First-principles data

RuPdSi4 (R-3m), (11-20) surface, 4.0 Å film by DFT (PBEsol) → density of electronic states g(E) within roughly 0.2 eV on either side of the Fermi level 0.301 states/eV per atom
ordered CdS0.4Se0.4Te0.2(1 0 0) (I-4m2, no. 119), 8.6 Å film by PBE+D3 → conduction band minimum below the vacuum level 4.21 eV
ReFe3, (0001) surface slab, about 10 Å thick ({0001} on the underlying hexagonal axes), with Ru for the outermost Fe by r2SCAN meta-GGA (remark: doubtful) → density of electronic states g(E) within roughly 0.2 eV on either side of the Fermi level 0.959 states/eV per atom
mercuric sulfate (Pmn21, no. 31) by HSE06@PBE → calculated E_g 3.18 eV; vs measured: band gap = 4.13 eV (298 K, UV-Vis-NIR transmittance)